- antiperovskite Mn3SnN (Pm-3m, #221): HSEsol net spin moment 2.7 μB per atom [experiment: saturation moment per atom 0.396 μB (perovskite, ferromagnetic, per Mn atom)]
- Fe3SnAl2 (P4/mmm, #123), fixed Fe3GaAl2 cell: r2SCAN meta-GGA (remark: doubtful: it relaxed to a cell whose proportions differ from the given one's by over 8%) net spin moment 0.9 μB per atom
- YCo2NiB (P4/mmm, #123), fixed YRh2NiB cell: r²SCAN+SOC net spin moment 0.6 μB per atom
- CrMo2Pd6Zn3 (Cmmm, #65): HSE06 hybrid DFT (remark: not the ground state) net spin moment 0.3 μB per atom
- FePd5 (P-62m, #189): DFT (PBEsol) (remark: doubtful: two programs disagree under PBEsol) net spin moment 0.8 μB per atom
- V3GaO8 (Cm), -3.6% uniaxial strain along [010]: r2SCAN meta-GGA net spin moment 0.2 μB per atom
- FeNiF6 (R-3, #148): DFT (PBEsol) net spin moment 0.2 μB per atom
- YFeB2O6 (R-3): HISS (remark: not the ground state) net spin moment 0.5 μB per atom
- TaRhCo4 (F-43m, #216): DFT (PBEsol) net spin moment 0.9 μB per atom
- Fe2RuIn3 (P4/mmm, #123): AM05 net spin moment 0.7 μB per atom
- CuCl3 (C2/m, #12), -3.6% uniaxial strain parallel to [001]: rVV10 net spin moment 0.0 μB per atom
- FePb2 (P42/mnm): HLE17 (remark: not the ground state) net spin moment 0.9 μB per atom
- SrRuO4F (C2/m, #12), fixed CaRuO4F cell: r2SCAN meta-GGA net spin moment 0.1 μB per atom
- CaFe2Si2 (Fmmm, #69): PBEsol+SOC net spin moment 0.6 μB per atom
- fct CoPt, uniaxial strain ∥ [110]: +2.4%, transverse dimensions constant: LAK net spin moment 1.2 μB per atom [experiment: unstrained CoPt (P4/mmm): net moment 1.2 μB/atom]
- CsMnSe2 (I-4m2, #119): BEEF-vdW net spin moment 1.0 μB per atom
- Zr2VAl3 (R-3m): WC net spin moment 0.0 μB per atom
- FeCd3Se4 (P-42m, #111): HSE06 hybrid DFT net spin moment 0.0 μB per atom
- Cr2SiMoC4 (P3m1, #156): BLYP net spin moment 0.5 μB per atom
- Sr2ScRuO6 (Fm-3m, #225): WC (remark: not the ground state) net spin moment 0.2 μB per atom
- FePtNi10 (C2/m, #12), -1.6% uniaxial strain parallel to [010]: MGGAC net spin moment 0.9 μB per atom
- Ni3In (Pm-3m): DFT (PBEsol) net spin moment 0.2 μB per atom
- TiVMo2O6 (R3, #146), +3.6% isotropic strain within the (0001) plane: DFT-LDA (remark: doubtful) net spin moment 0.1 μB per atom
- Fe2Zn2OS3 (C222, #21): HISS net spin moment 0.0 μB per atom
- FeB2O4 (C2/c, #15): r2SCAN meta-GGA (remark: not the ground state) net spin moment 0.6 μB per atom
- Ir2CoNi (C2/m, #12), +1.5% uniaxial strain parallel to [100]: DFT (PBEsol) net spin moment 0.6 μB per atom
- HfRuVSi2 (I-4m2, #119): HSE06 hybrid DFT net spin moment 0.4 μB per atom
- SrCu3O4 (Cmmm, #65), -1.5% uniaxial strain parallel to [010]: PBEsol+SOC net spin moment 0.0 μB per atom
- CdNiC2O6 (R-3, #148): HSE06 hybrid DFT net spin moment 0.2 μB per atom
- NiPt (Pm-3m, #221), fixed NiAl cell: DFT-LDA net spin moment 0.0 μB per atom [experiment: unstrained Ni0.5Pt0.5 (alloy, Fm-3m): saturation moment per atom 0.22 μB (average moment per atom)]
- MnCo4Ga3 (R-3m, #166): DFT-LDA net spin moment 0.6 μB per atom
- Mn2InSn (P4/mmm, #123): AM05 (remark: not the ground state) net spin moment 1.5 μB per atom